* HfTa3CN3 [P3m1]: optB88-vdW volume 11.0 Å³/atom
* Hf2SiN4 [P-3m1]: SevenNet-0 (machine-learned potential) volume 13.3 Å³/atom
* intermetallic MgYPd4 [F-43m]: mBEEF volume 17.5 Å³/atom
* Al4PAsSb2 [Cm]: PBEsol volume 25.2 Å³/atom
* Al3NPAs [P3m1], (11-20) in-plane biaxial strain of +0.5%: HSE12 volume 17.5 Å³/atom
* FrLi3S2 (francium lithium sulfide) [P-3m1]: PBEsol volume 32.2 Å³/atom
* SrCa3S4 (strontium calcium sulfide) [P4/mmm], under uniaxial strain of -0.75% in the [110] direction: PBEsol volume 23.4 Å³/atom
* intermetallic TiIrCoAl [F-43m], P = 4 GPa: r²SCAN+rVV10 volume 13.1 Å³/atom
* MoO2 (molybdenum dioxide) [Fm-3m]: HISS volume 9.7 Å³/atom; vs observed: MoO2 (P21/c): volume = 10.96 Å³/atom (diffraction)
* Na2MgHgF6 (sodium magnesium mercury fluoride) [R3]: r²SCAN+SOC volume 13.2 Å³/atom
* LaBr2 (lanthanum dibromide) [R3m]: r²SCAN+D4 volume 34.2 Å³/atom; vs observed: LaBr2 (P63/mmc): volume = 33.71 Å³/atom (diffraction)
* Ti8FeRuPd2 [I4/mmm]: r2SCAN volume 15.2 Å³/atom
* GaAl2PAs2 [P3m1]: ωB97X volume 22.0 Å³/atom
* CaO (calcium oxide) [P6_3/mmc]: PBEsol volume 16.2 Å³/atom; vs observed: CaO (Fm-3m): volume = 13.91 Å³/atom (diffraction)
* NaPtPS4 [I4/mcm], at 0.5 GPa: LDA volume 20.7 Å³/atom
* Ni3In2Se2 shandite, P = 8 GPa: GAM volume 16.2 Å³/atom
* Mg4SnSe2Te3 [R3m]: r2SCAN volume 25.2 Å³/atom
* GePtO4 [I4_1md]: LDA volume 9.8 Å³/atom
* Cu2SnSTeSe [P2_1]: MACE-MPA-0 (machine-learned potential) volume 24.4 Å³/atom
* VIrSi (vanadium iridium silicide) [F-43m]: LDA volume 15.1 Å³/atom
* Sr2AgGa [P4/mmm]: r2SCAN volume 29.5 Å³/atom
* TaWAl [Fmm2]: HISS volume 16.3 Å³/atom
* zinc-blende magnesium selenide [F-43m], (110) in-plane biaxial strain of +3%: PBEsol volume 27.0 Å³/atom
* In4Al2P3Sb3 [P3m1]: PBEsol volume 28.1 Å³/atom
* intermetallic HfOs4Pt [F-43m]: SevenNet-l3i5 (machine-learned potential) volume 16.4 Å³/atom
* intermetallic Sc3Zn2Ga [P-3m1]: PET-MAD-S 1.6 (machine-learned potential) volume 18.6 Å³/atom
* CsCl-type YAu: PBEsol volume 22.3 Å³/atom; vs observed: volume = 22.54 Å³/atom (diffraction)
* KTlPdClBr3 [Pm]: LDA volume 29.4 Å³/atom
* intermetallic RhPt [I4_1/amd]: r2SCAN volume 14.5 Å³/atom
* GaAlB2As4 [Amm2]: r2SCAN volume 18.0 Å³/atom
* D019 Fe3Sn, under uniaxial strain of -1% in the [1-100] direction: PET-OMat-S (machine-learned potential) volume 13.8 Å³/atom; vs observed: unstrained Fe3Sn (P63/mmc): volume = 13.98 Å³/atom (diffraction)
* intermetallic Zr2MoIn [P4/mmm]: PET-OMat-S (machine-learned potential) volume 20.7 Å³/atom